DFT results

Pb4SnSTe4 (space group R-3m), -1% biaxial strain in the (10-10) plane by DFT-HSE06 -> mean atomic volume 32.0 A^3/atom
Sc<sub>2</sub>SiGe (space group Amm2) by DFT-PBEsol -> lowest optical phonon frequency at Γ (imaginary shown as negative) 149.6 1/cm
ZrPtPdAu (space group Pmmm) by DFT-HSE06 (remark: doubtful: it relaxed to a cell whose proportions differ from the given one's by over 8%) -> calculated E<sub>gap</sub> 0.00 eV
3R-tungsten disulfide, under 0.5 GPa pressure by rev-vdW-DF2 -> mean atomic volume 17.8 A^3/atom [measured: WS2 (R3m) at ambient pressure: volume 17.74 Å³/atom (diffraction)]
LaAcCs<sub>2</sub>Se<sub>4</sub> (space group P2/m) by r2SCAN+SOC -> mean atomic volume 37.7 A^3/atom
Zr<sub>4</sub>YO<sub>9</sub> (space group P1) by vdW-DF-C09 -> density of electronic states g(E) within roughly 0.4 eV on either side of the Fermi level 0.308 states/eV per atom
LiAu<sub>3</sub>Hf<sub>2</sub> (space group P4mm), in the unit cell of Hf<sub>2</sub>Au<sub>3</sub>Cu by AM05 -> density of electronic states g(E) within roughly 0.2 eV on either side of the Fermi level 0.535 states/eV per atom
LaGaGe (space group P6/mmm) by MACE-MPA-0 (machine-learned potential) -> lowest optical phonon frequency at Γ (imaginary shown as negative) 28.69 1/cm
LaIr (space group R-3m) by MS-PBEl -> ΔE<sub>f</sub> -0.55 eV per atom
AgAuF<sub>6</sub> (space group P312) by DFT-HSE06 (remark: doubtful: it includes the strain energy of another functional's geometry) -> ΔE<sub>f</sub> -0.99 eV per atom
wurtzite beryllium oxide (space group P6<sub>3</sub>mc), +2% [1-100] uniaxial strain, lateral dimensions fixed by DFT-PBEsol -> strain energy 3.638 meV atom⁻¹, uniaxial stress (+ tensile, − compressive) 8.369 GPa
AlAgSiSe<sub>4</sub> (space group I-4) by DFT-r2SCAN -> lowest optical phonon frequency at Γ (imaginary shown as negative) 50.52 1/cm